Computed values

With optB86b-vdW, we obtain for Pb1 Se2 Zn1 [P3m1] an atomic volume of 29.8 Å^3/atom.

With DFT (PBE), we obtain for rock-salt magnesium sulfide an atomic volume of 18.3 Å^3/atom. When MgS (Fm-3m) is measured, the volume is 17.61 Å³/atom (diffraction).

With PET-MAD-S 1.6+D3(BJ) (machine-learned potential), we obtain for Al1 B7 N8 [Imm2] an atomic volume of 9.8 Å^3/atom.

With MACE-MPA-0 (machine-learned potential), we obtain for Cr1 Si6 Zr2 [C222] an atomic volume of 15.0 Å^3/atom.

Calculations on CaV2O4 [Pnma] with PBE+U yield an atomic volume of 11.1 Å^3/atom. In the lab, it shows a volume of 10.54 Å³/atom (diffraction).

With PET-OMAD-S (machine-learned potential), we obtain for Au1 Pt1 [R-3m] ((0001) biaxial strain, ε = +0.8%) an atomic volume of 16.0 Å^3/atom.

Calculations on Eu1 Se1 Sr1 Te1 [R3m] (-4.5% [0001] uniaxial strain) with MACE-MPA-0 (machine-learned potential) yield an atomic volume of 32.5 Å^3/atom.

Calculations on Fe1 Pd2 Pt1 [Fm-3m] (under 8 GPa pressure) with DFT (r2SCAN) yield an atomic volume of 14.2 Å^3/atom.

Calculations on BaMoS4 [I41/a] (-3% uniaxial strain along [001]) with DFT (PBEsol) yield an atomic volume of 27.1 Å^3/atom.

With DFT (PBEsol), we obtain for Co4 Ge3 Si1 [Pm] an atomic volume of 12.3 Å^3/atom.

With DFT (PBEsol), we obtain for O3 Pb1 Sn1 [Amm2] an atomic volume of 13.8 Å^3/atom. As measured, O3 Pb1 Sn1 (Fd-3m) has a volume of 15.39 Å³/atom (diffraction).

With DFT (r2SCAN), we obtain for Sr2ZnMoO6 [I4/m] an atomic volume of 12.5 Å^3/atom. As measured, Sr2ZnMoO6 (I4/m) has a volume of 12.46 Å³/atom (diffraction).

With DFT (PBE), we obtain for Cd5SeTe4 [C2/m] an atomic volume of 27.6 Å^3/atom.

With PBE+D2, we obtain for high quartz (silica) an atomic volume of 13.9 Å^3/atom. In experiments on SiO2 (P6222), the volume is 13.23 Å³/atom (diffraction).

Calculations on Al4 S1 Se1 Te2 [P3m1] (under 2 GPa pressure) with PET-OMat-S+D3(BJ) (machine-learned potential) yield an atomic volume of 25.0 Å^3/atom.

With PET-MAD-S 1.6 (machine-learned potential), we obtain for Si4 Ti3 W1 [Pmm2] (-1% [001] uniaxial strain) an atomic volume of 14.6 Å^3/atom.